## ThCr2Si2-type SrCo₂Si₂
HSE12s results
density of states within about 0.4 eV of the Fermi level: 0.231 states/eV per atom

## PtNb₂Se₆ [No. 12], Vac_Se⁰ (site 3 of 3), relative to the pure elements, supercell of 27 atoms
r²SCAN results
remark: doubtful: it includes the strain energy of another functional's geometry
defect formation energy: 1.74 eV

## Sr₃Mg₂ [No. 127], La_Sr (14-fold site), sublattice concentration 1/24
r2SCAN+SOC results
remark: doubtful: it includes the strain energy of another functional's geometry
substitution energy: 0.48 eV

## CsCuF₃ [No. 140]
r2SCAN+SOC results
density of states within about 0.4 eV of the Fermi level: 0.222 states/eV per atom

## rubidium iodate [No. 31], P_O (2-fold site), sublattice concentration 1/24
DD-r2SCANH results
remark: doubtful
calculated widest gap near the Fermi level: 3.166 eV
lab value: undoped RbIO3 (R3m): optical gap = 4.0 eV (at an unstated temperature)

## CuNiIrS4 [Imma]
PBEsol+DMFT results
largest lasting moment of a d shell in the paramagnet: 0.146 μB
largest instantaneous moment of a d shell: 1.129 μB

## Pd₃AuSn₂Sb₆ [No. 148], Cu_Pd, sublattice concentration 1/6
BLYP results
density of states within about 0.4 eV of the Fermi level: 0.460 states/eV per atom

## ordered Ga₀.₅Al₀.₅Sb(110) [No. 122], film 13.0 angstroms in thickness
GGA-PBEsol results
surface energy: 0.61 J/m2

## NbRh₂Cu [No. 123], Li_Cu, sublattice concentration 1/8
HSE results
substitution energy: -0.03 eV

## TiNbNi [No. 46], Vac_Ni⁰, cell size N_atoms = 24
r²SCAN results
density of states within about 0.4 eV of the Fermi level: 1.092 states/eV per atom

## V₂Ru₃Ir₃ [No. 6], Va_Ir⁰ (site 1 of 3), cell size N_atoms = 32
DFT-LDA results
density of states within about 0.4 eV of the Fermi level: 0.962 states/eV per atom

## Ca₅Mg(110) [No. 123], film 5.6 angstroms in thickness
GGA-PBEsol results
work function: 2.79 eV

## Ta₂V₆Pd [No. 71]
vdW-DF2 results
remark: doubtful: it includes the strain energy of another functional's geometry
energy of mixing from Ta8Pd and V8Pd in the I4/mmm structure: 12.57 meV/atom

## 1T-niobium ditelluride [No. 164], Zr_Nb, sublattice concentration 1/9
OFR2 results
density of states within about 0.4 eV of the Fermi level: 0.607 states/eV per atom

## NiBiF₅ [No. 15], Si_Bi, sublattice concentration 1/4
r²SCAN results
remark: not the ground state
lattice constant a: 9.275 Å
lattice constant b: 6.606 Å
lattice constant c: 7.626 Å
mean distance from the doped site to its 7 nearest neighbours: 2.096 Å
change in volume per atom: -0.967 %

## NbSi₄C₅ [No. 156], Vac_C⁰ (site 5 of 5), relative to the pure elements, supercell of 70 atoms
r²SCAN results
defect formation energy: 4.42 eV

## Ru₄Pt₃ [No. 139]
r²SCAN results
density of states within about 0.4 eV of the Fermi level: 0.877 states/eV per atom

## Ca2Pd3 [P4/mbm], (100) surface, 7.0 Å film
r²SCAN results
density of states within about 0.2 eV of the Fermi level: 0.355 states/eV per atom

## CsAgRuBr₅Cl [No. 1]
GGA-PBEsol results
largest spin moment on one atom: 1.145 μB
energy of mixing from CsAgRuCl6 and CsAgRuBr6 in the P312 structure: -0.687 meV/atom

## TiV2Se6, neutral Ti-on-V antisite in a sheet, 27-atom cell, from the pure elements
GGA-PBEsol results
defect formation energy: -1.14 eV

## CrIr3 [P63/mmc], (0001) surface, 4.3 Å film
r²SCAN results
work function: 4.95 eV

## CaMg2Ti2O7 [Imm2], La substituting for Ca, 1 in 4
DD-r2SCANH results
remark: doubtful: a hybrid seldom loses a moment, so this one has probably kept a false state from its start
calculated widest gap near the Fermi level: 4.141 eV
calculated gap between filled and empty levels: 0.000 eV
net spin moment of the cell: 0.000 μB
largest spin moment on one atom: 0.000 μB

## CoNiInSb(001) [No. 4], film 15.3 angstroms in thickness
r2SCAN+rVV10 results
surface energy: 0.79 J/m2

## H₃CuZnO₃Cl [No. 11], Hᵢ⁰, cell size N_atoms = 36
PBEsol+U results
calculated widest gap near the Fermi level: 0.733 eV
calculated gap between filled and empty levels: 0.037 eV